Task: estimate the r2SCAN+rVV10 result for TiCrC2 (R-3m).
Answer: ρ 5.50 g/cm3, energy above the lowest-energy combination of other phases 65 meV per atom, cohesive energy (E_coh) 6.48 eV per atom and D(E_F) 0.38 per eV per atom

Task: estimate the r2SCAN, averaged at 300 K, over all directions result for 2H-CuAlO2 (P63/mmc).
Answer: average hole effective mass 3.41 m_e
In the lab, CuAlO2 (delafossite 3R, R-3m) shows a hole mass of 0.9 m_e (single crystal, in the basal plane, 300 K, ARPES).

Q: What does r²SCAN give for CuCd2InS4 (I-42m, No. 121)?
A: The ρ is 4.75 g/cm3, the energy above the lowest-energy combination of other phases is 11 meV per atom and the cohesive energy (E_coh) is 3.25 eV per atom.

Q: What does r²SCAN give for Ti6NiC4 (C2/m, No. 12)?
A: The average surface energy of the equilibrium crystal shape is 1.797 J m⁻², the fractional area of the dominant set of symmetry-equivalent faces on the Wulff polyhedron is 46 %, the degree of flatness of the equilibrium particle shape is 1.24, the crystal elongation from the Wulff construction is 1.03, the Wulff crystal sphericity is 0.87 and the energy of formation of a 5 nm nanocrystal is -0.526 eV per atom.